Calculated properties

DFT-PBEsol run on Ga4Al2P5As (Cm), -2% biaxial strain in the (001) plane finished: lattice parameter a = 14.10 angstrom, b lattice parameter = 3.791 angstrom, c = 9.371 angstrom, density ρ = 3.874 g/cc, nearest-neighbor distance averaged over all atoms = 2.343 angstrom, shortest Al–neighbor distance in the first coordination shell = 2.336 angstrom
DFT-PBE run on Lu3CuS3Te2 (No. 189), ε_biax = +1.5% in the (10-10) plane finished: strain energy per atom = 1.703 meV/atom, ⟨σ∥⟩ (tension positive) = 0.551 GPa
LAK run on Hf6BSn2 (No. 189) finished: calculated band gap = 0.0 eV
rev-vdW-DF2 run on InAlSeTe (P3m1), -0.8% biaxial strain in the (0001) plane finished: electron effective mass = 0.12 m_e
MACE-MPA-0 (machine-learned potential) run on Ba2ZnMoO6 (Fm-3m) finished: atomic volume = 14 Å3/atom
GFN1-xTB (tight binding) run on Al4PAs2Sb (R3m) (remark: without LO-TO splitting) finished: top zone-centre optical mode = 414 cm^-1
DFT-PBE run on NbV3Si3Ge (No. 6) finished: atomic volume = 14 Å3/atom
MACE-MPA-0 (machine-learned potential) run on Pb2TiZrO6 (Amm2) (remark: doubtful: it relaxed to a cell whose proportions differ from the given one's by over 8%; without LO-TO splitting) finished: top zone-centre optical mode = 786 cm^-1
DFT-PBE run on Cu2NF (P-4m2), +3% biaxial strain in the (001) plane, other dimensions held (remark: doubtful) finished: strain energy per atom = 12.07 meV/atom
DFT-PBEsol run on Ga2O3 (R3m), on the lattice of Al2O3 (remark: without LO-TO splitting) finished: top zone-centre optical mode = 857 cm^-1 [experiment: unstrained Ga2O3 (beta, monoclinic, C2/m): highest zone-centre phonon = 767.3 cm⁻¹ (293 K, polarized micro-Raman)]
PBE0 run on ordered SrHf0.5Zr0.5O3 (No. 87) finished: calculated band gap = 6.2 eV
DFT-r2SCAN run on CrFeCoNi (Pmm2) (remark: doubtful) finished: D(E) averaged from about 0.2 eV below to about 0.2 eV above EF = 0.776 states/eV per atom, ⟨vF⟩ = 3.070 10⁵ m/s, spin polarization near the Fermi level = -24.70 %, maximum local spin moment = 2.730 μB